HSE06@PBE run on SiO2 (No. 56) finished: theoretical smallest direct gap = 7.473 eV [measured: SiO2 (P42/mnm): optical gap 8.75 eV (single crystal, 290 K, optical absorption threshold)]
PBEsol run on ordered Sn0.25Ge0.75O2 (No. 12), on the lattice of SnSi3O8 finished: theoretical smallest direct gap = 2.830 eV
r2SCANh run on 2H-CuInO2 (P63/mmc) finished: theoretical smallest direct gap = 1.984 eV
PBE run on ordered Mg0.75Zn0.25O (No. 221) finished: theoretical smallest direct gap = 3.180 eV